Computed values

When Sb substituting for Si in FeSi (Pm-3m) (1 in 16) is calculated with DFT-HSE06, the density of states within about 0.4 eV of the Fermi level is 0.321 states/eV per atom.

We ran DFT-HSE06 on Bi-site Be (BeBi) (6-fold site) in bismuth niobium oxide (BiNbO4) (P-1, triclinic) (1/4 substitution) (remark: doubtful: a hybrid seldom loses a moment, so this one has probably kept a false state from its start) and found that its theoretical widest gap near the Fermi level is 3.006 eV, its theoretical gap between filled and empty levels is 0.000 eV, its net spin moment of the cell is 0.000 μB and its largest spin moment on one atom is 0.000 μB. In the lab, undoped BiNbO4 (P-1) shows a band gap of 3.36 eV (powder, diffuse reflectance).